Hg2Zn2O2(SeO4)2·H2O (Pbcm): theory against experiment

Volume: calculated: r2SCAN 12.51 Å³/atom | expt.: 12.47 Å³/atom (diffraction)